First-principles data

Within DFT-LDA, monoclinic GaAlB2P4 in Pm is found to have an atomic volume of 15.4 Å3/atom.
monoclinic WRe2S2Se4 in Cm was studied in HSE06+D3(BJ), where its atomic volume equals 18.3 Å3/atom.
Within PET-MAD-S 1.6 (machine-learned potential), tetragonal SrMg2Sb2 in I4/mmm is found to have an atomic volume of 29.2 Å3/atom. In experiments on SrMg2Sb2 (P-3m1), the volume is 29.96 Å³/atom (diffraction).
Within r2SCAN meta-GGA, LaMn2Ge2N in Cmmm (-2% biaxial strain in the (001) plane) is found to have an atomic volume of 15.6 Å3/atom.
Within rVV10, monoclinic HfZrSnSe5Te in Cm is found to have an atomic volume of 27.8 Å3/atom.
rhombohedral KAuF6 in R-3m was studied in DFT (PBEsol), where its atomic volume equals 15.7 Å3/atom. Experiment gives it a volume of 14.83 Å³/atom (diffraction).
tetragonal Al2PAs in P-4m2 (-1% (110) biaxial strain) was studied in DFT (PBEsol), where its atomic volume equals 21.4 Å3/atom.
PtO2 in P63mc (+2% biaxial strain in the (0001) plane) was studied in r2SCAN+rVV10, where its atomic volume equals 11.8 Å3/atom.